First-principles data

AlCuTi4 [P4/mmm, no. 123], biaxial ε∥ = +1.5%, (110) plane by MACE-MPA-0 (machine-learned potential) => V/N 16.2 Å³ per atom
ordered Ba0.8Ca0.2O [I4/m, no. 87] by rigid-ion Morse (force field) => bulk modulus K 63 GPa
BaSrMnZn2As2O2 [I4mm] by WC (remark: doubtful: it includes the strain energy of another functional's geometry) => formation enthalpy -1.45 eV/atom
AlCuV [P4/nmm, no. 129], under biaxial strain of -1.5% in the (100) plane, other dimensions fixed by r²SCAN (remark: doubtful) => strain energy 6.951 meV per atom
PtTa2S4Se2 [C2/m], at 6 GPa by TM => density of electronic states g(E) within roughly 0.2 eV on either side of the Fermi level 0.153 states/eV per atom
β-CuCNS [P6_3mc, no. 186], uniaxial [11-20] strain of -4.5% by DD-r²SCANH => theoretical Eg 3.95 eV [experiment: unstrained CuCNS (P63mc): band gap = 3.6 eV]
ordered Mg0.25Zn0.75S [R3m, no. 160] by HSE06 => density 3.517 g/cm³, average nearest-neighbour interatomic distance 2.357 Å, lattice parameter a 3.872 Å, cell parameter along the c axis 38.04 Å, ⟨dNN⟩ (Zn site, 4-fold coordination) 2.360 Å
Cd2MgF6 [P-31m, no. 162] by PBEsol => theoretical Eg 3.52 eV
SnGa2Rh2 [P-3m1, no. 164] by PET-OMAD-S (machine-learned potential) => V/N 16.7 Å³ per atom
YbLaSe2S [Cmc2_1, no. 36] by HSE06 => maximum distance from Se to its first-shell neighbors 2.954 Å
PdNb5TiTa [Immm, no. 71] by PET-MAD-S 1.6 (machine-learned potential) => bulk modulus K 142 GPa
ZnCa3O4 [Amm2, no. 38] by LDA => average electron effective mass 0.40 mₑ
Nb4MnRu [Amm2] by r²SCAN-L => density of electronic states g(E) within roughly 0.4 eV on either side of the Fermi level 0.702 states/eV per atom
Hf3WSi2C6 [P3m1] by PBEsol => density of electronic states g(E) within roughly 0.4 eV on either side of the Fermi level 0.326 states/eV per atom
AlTiO3 [R-3, no. 148], biaxial ε∥ = +0.5%, (0001) plane by MACE-MPA-0 (machine-learned potential) => V/N 9.7 Å³ per atom
Ba3As2N [P-62m, no. 189] by PBEsol (remark: without LO-TO splitting) => highest phonon wavenumber at q = 0 (without LO–TO splitting) 583 cm⁻¹
Bi2Sn3Se6 [P-31m, no. 162] by r²SCAN-L => V/N 30.0 Å³ per atom
PtS [P4_2/mmc, no. 131], biaxial ε∥ = +0.75%, (001) plane by GFN1-xTB (tight binding) (remark: doubtful: it relaxed to a cell whose proportions differ from the given one's by over 8%; without LO-TO splitting) => highest phonon wavenumber at q = 0 (without LO–TO splitting) 372 cm⁻¹
Na4NiO4 [C2/m] by r²SCAN => density 3.097 g/cm³, average nearest-neighbour interatomic distance 2.029 Å, lattice parameter a 7.582 Å, length of lattice vector b 5.698 Å, cell parameter along the c axis 5.449 Å, angle β between the conventional lattice vectors a and c 102.1 deg
Ga2AsBi [I-42d, no. 122], at p = 4.5 GPa by WC => V/N 25.2 Å³ per atom
Mn2Cr [Fd-3m, no. 227], lattice fixed to that of WMn2 by WC => magnetic moment per atom 0.00 μ_B/atom
CrCs2OBr5 [I4mm, no. 107] by HSE06 => magnetic moment per atom 0.11 μ_B/atom
rock salt ZnO, uniaxial [001] strain of +1.5%, laterally clamped by sX-LDA => theoretical Eg 2.87 eV [experiment: unstrained ZnO (P63mc): band gap = 3.2 eV (300 K)]
VNa2CsO4 [I-42m, no. 121] by PBEsol => elastic stiffness constant C33 57.51 GPa, elastic stiffness constant C44 17.31 GPa, Poisson's ratio (Voigt–Reuss–Hill average) 0.302, longitudinal sound speed in the polycrystalline material 4.405 km/s, transverse acoustic velocity vT in polycrystalline form 2.346 km/s, Debye characteristic temperature from elastic data 306.1 K